First-principles data

Within HSE, BaSi2O5 (Pmn2_1, orthorhombic) is found to have a computed bandgap of 6.63 eV.
AuTeBr7 (P-1) was studied in HSE, where its computed bandgap equals 2.20 eV.
Within HSE, Cs2NaSmCl6 (Fm-3m) (remark: 4f levels left out) is found to have a computed bandgap of 6.38 eV. Experiment gives Cs2NaSmCl6 (Fm-3m) an optical gap of 4.71 eV (nanostructure, UV-vis absorption).
Within HSE, Na2MgF4 (Fd-3m, cubic) is found to have a computed bandgap of 8.64 eV.
MgSn (P4/mmm) was studied in r²SCAN, where its computed bandgap equals 0.00 eV.
Within HSE, Sr2H3Br (P-3m1, trigonal) is found to have a computed bandgap of 2.99 eV.
NaReO4 (I-4) was studied in HSE, where its computed bandgap equals 6.04 eV.
Within an optimally tuned hybrid with spin-orbit coupling, CsTlHfO3 (Cmcm, orthorhombic) is found to have a computed bandgap of 4.80 eV.
PdPtI4 (R-3, rhombohedral) was studied in HSE06+D3, where its computed bandgap equals 1.37 eV.
TaTl3Po4 (I-43m, cubic) was studied in HSE, where its computed bandgap equals 1.55 eV.
Within HSE, Sr2H3I (P-3m1, trigonal) is found to have a computed bandgap of 3.00 eV.
Within G0W0 with spin-orbit coupling, RbScHf2O6 (P-3m1) is found to have a computed bandgap of 5.76 eV.
Cu3ScS3 (P-31m, trigonal) was studied in HSE, where its computed bandgap equals 1.99 eV. Measurements on Cu3ScS3 (trigonal, P-3) find a band gap of 1.86 eV (thermal gap from conductivity).
NaGeO2(OH) (P2_1, monoclinic) was studied in HSE, where its computed bandgap equals 5.00 eV.
La2LuAlO6 (R-3, rhombohedral) was studied in HSE, where its computed bandgap equals 6.28 eV.
Within r²SCAN, Ta2Nb6Os7B2 (Cmmm, orthorhombic) is found to have a computed bandgap of 0.00 eV.
Within GGA-PBE, LaAlO3 (I4/mcm) is found to have a computed bandgap of 3.57 eV. Experiment gives LaAlO3 (R-3c) a band gap of 5.6 eV (single crystal, optical measurement).
YFe2O6 (P-31m, trigonal) was studied in r2SCAN+U, where its computed bandgap equals 0.50 eV.
ThAuAs2 (I4/mmm, tetragonal) was studied in r²SCAN, where its computed bandgap equals 0.00 eV.
Within GGA-PBE, B (Cmce, orthorhombic) is found to have a computed bandgap of 0.00 eV. In experiments on B (phase not stated), the band gap is 1.55 eV (298 K).
Na2PdTe2 (Immm, orthorhombic) was studied in HSE, where its computed bandgap equals 0.30 eV.
GdCoIr4 (P63/mmc) was studied in r²SCAN, where its computed bandgap equals 0.00 eV.
Within r2SCAN0, Rb3LaBr6 (R3, rhombohedral) is found to have a computed bandgap of 6.80 eV.
NiZrS2 (Pnma, orthorhombic) was studied in HSE, where its computed bandgap equals 0.53 eV.
Within r²SCAN, Na5LiSb2 (P-6m2, hexagonal) is found to have a computed bandgap of 1.12 eV.
Li2ZnO2 (Fdd2, orthorhombic) was studied in HSE, where its computed bandgap equals 4.23 eV.
BaF2 (P2_1, monoclinic) was studied in GGA-PBE, where its computed bandgap equals 6.14 eV. When BaF2 (Fm-3m) is measured, the band gap is 10.6 eV.
Within r2SCANh, Ca2BN2Cl (R-3m, rhombohedral) is found to have a computed bandgap of 4.20 eV. Measurements on Ca2BN2Cl (Pnma) find a band gap of 3.99 eV (powder, diffuse reflectance).
reidite (ZrSiO4) was studied in evGW0, where its computed bandgap equals 7.02 eV. In experiments on ZrSiO4 (body-centred tetragonal, I41/amd), the band gap is 6.5 eV (approximate).
Within HSE, RbAuTe (Cmcm, orthorhombic) is found to have a computed bandgap of 2.55 eV.
SrCaCu (Cmcm, orthorhombic) was studied in r²SCAN, where its computed bandgap equals 0.00 eV.
MgInGaTe4 (I-4, tetragonal) was studied in r2SCAN+rVV10, where its computed bandgap equals 1.86 eV.